1. AgBGe$_4$N$_4$ (P-43m, no. 215): BLYP m$_h$* (harmonic average over directions) 1.148 m_e
2. InAl$_3$NSb$_3$ (R3m, no. 160): LAK electronic density of states near the Fermi level (within about 0.2 eV) 0.092 states/eV per atom
3. FeMoO4 (Cmcm, no. 63), same cell size and shape as CuMoO4: r²SCAN mean distance to the closest neighbouring atom 1.819 Å, ⟨d$_{NN}$⟩ (Fe site, 4-fold coordination) 2.051 Å
4. In$_5$GaP$_4$Sb$_2$ (Cm, no. 8): r²SCAN a 15.91 Å, lattice constant b 4.252 Å, lattice constant c 10.19 Å, crystal density 5.069 g cm⁻³, mean distance to the closest neighbouring atom 2.546 Å, lattice parameter β (conventional cell) 105.9 deg
5. Cd$_2$Zn$_3$S$_2$Se$_3$ (Imm2, no. 44): PET-OMat-S (machine-learned potential) polycrystalline shear modulus in the Voigt-Reuss-Hill approximation 22.53 GPa, Young's modulus (Voigt–Reuss–Hill average) 59.46 GPa, VRH Poisson's ratio 0.319, aggregate compressional wave velocity V$_P$ 4.165 km/s, shear sound speed (polycrystalline) 2.146 km/s, Debye temperature from elastic constants 246.3 K
6. CuAsS (Pbcn, no. 60): r²SCAN m$_h$* (harmonic average over directions) 0.204 m_e
7. SnTe$_2$ (Pa-3, no. 205), +1.5% biaxial strain in the (111) plane: HSE average volume per atom 36.8 Å³/atom
8. Cs$_4$Te$_3$Se (Pm, no. 6): TASK median ħω of optical transitions 6.874 eV
9. CrPt$_{12}$Zn$_3$ (P4/mmm, no. 123), -1.5% biaxial strain in the (001) plane: LDA (VWN) magnetic moment per atom 0.12 μB/atom
10. SrCu$_2$O$_2$ (I4$_1$/amd, no. 141): r²SCAN a 5.458 Å, lattice constant c 9.843 Å, crystal density 5.589 g cm⁻³, mean distance to the closest neighbouring atom 1.964 Å, shortest Sr–neighbor distance in the first coordination shell 2.455 Å, longest Sr–X distance (X = first-shell neighbor) 2.729 Å; vs experiment: a = 5.469, c = 9.826 Å (powder), density = 5.51 g/cm³ (single crystal, direct density measurement)
11. WPd$_2$Pt (I4/mmm, no. 139), +1.5% biaxial strain in the (001) plane: MACE-MPA-0 (machine-learned potential) average volume per atom 15.5 Å³/atom
12. HfCrRuAl (F-43m, no. 216), spins parallel: SCAN+rVV10 maximum site-projected spin moment 3.133 Bohr magnetons
13. CsAuMnTe$_2$ (Cmme, no. 67), spins 120° spiral: LDA+U magnetic moment per atom 0.00 μB/atom
14. Zn2Hg2SSe3 (P3m1): r2SCAN+rVV10 computed lowest direct band-gap energy E$_{dir}$ 0.239 eV
15. TlCuSe (P6$_3$/mmc, no. 194), on the lattice of KCuSe: r²SCAN computed lowest direct band-gap energy E$_{dir}$ 0.381 eV
16. Li$_3$NbO$_4$ (I-42m, no. 121), on the lattice of Li3VO4: PET-OMat-S (machine-learned potential) elastic stiffness coefficient c$_{44}$ 47.98 GPa, VRH Poisson's ratio 0.326, aggregate compressional wave velocity V$_P$ 6.122 km/s, shear sound speed (polycrystalline) 3.112 km/s, Debye temperature from elastic constants 467.4 K
17. P2O2Se (I4/mmm): vdW-DF-cx electronic density of states near the Fermi level (within about 0.2 eV) 0.143 states/eV per atom
18. TaCo4Ga3 (I4/mmm): r2SCAN+SOC magnetic moment per atom 0.33 μB/atom
19. SnHf$_2$S$_2$Se$_4$ (P3m1, no. 156), on the lattice of SnPt2S2Se4: HSE computed lowest direct band-gap energy E$_{dir}$ 1.817 eV
20. ZrO2 (P42/nmc): GGA-PBEsol static k value 50.0; vs experiment: static permittivity = 26 (tetragonal, ceramic, 298 K, at 100 kHz)
21. HfTaO$_4$ (C2/m, no. 12): r²SCAN crystal density 8.511 g cm⁻³, mean distance to the closest neighbouring atom 1.977 Å, a 12.93 Å, lattice constant b 3.986 Å, lattice constant c 6.751 Å, lattice parameter β (conventional cell) 108.2 deg
22. NaHS (Pmc2$_1$, no. 26): GGA-PBEsol crystal density 1.435 g cm⁻³, mean distance to the closest neighbouring atom 1.836 Å, a 7.334 Å, lattice constant b 4.208 Å, lattice constant c 8.410 Å, ⟨d$_{NN}$⟩ (Na site, 4-fold coordination) 2.794 Å; vs experiment: NaHS (R-3m): density = 1.79 g/cm³ (298 K)
23. AuGa$_2$PSe$_2$ (I-4m2, no. 119): HSEsol computed lowest direct band-gap energy E$_{dir}$ 0.502 eV, median ħω of optical transitions 4.638 eV
24. IBr$_3$ (P-1, no. 2), at 2 GPa: rev-vdW-DF2 m$_h$* (harmonic average over directions) 1.817 m_e
25. SnS2O8 (C2/m): LDA (remark: doubtful) m$_h$* (harmonic average over directions) 4.073 m_e
26. FeCo$_3$Al$_2$ (P4/mmm, no. 123), +1% uniaxial strain along [001]: WC E$_{strained}$ − E$_{unstrained}$ 0.624 meV/atom, axial stress under uniaxial loading (tensile positive) 1.792 GPa
27. Hf$_2$Mn$_3$Fe (R-3m, no. 166): BEEF-vdW magnetic moment per atom 0.58 μB/atom
28. K$_2$CuAuI$_6$ (I4/mmm, no. 139): GGA-PBEsol median ħω of optical transitions 1.107 eV, m$_h$* (harmonic average over directions) 0.215 m_e
29. SnGeO$_4$ (Cm, no. 8): optPBE-vdW average volume per atom 12.9 Å³/atom
30. orthorhombic BaSi$_2$, +1.5% biaxial strain in the (010) plane: PET-OMAD-S+D3(BJ) (machine-learned potential) average volume per atom 26.8 Å³/atom; vs experiment: unstrained BaSi2 (Pnma): volume = 29.03 Å³/atom (diffraction)
31. TiAlO3 (Pnma): MACE-MPA-0 (machine-learned potential) (remark: without LO-TO splitting) maximum zone-center phonon frequency (no LO-TO splitting) 715 cm^-1
32. K$_4$TiVF$_{10}$ (C2/m, no. 12): MACE-MPA-0 (machine-learned potential) bulk modulus 33 GPa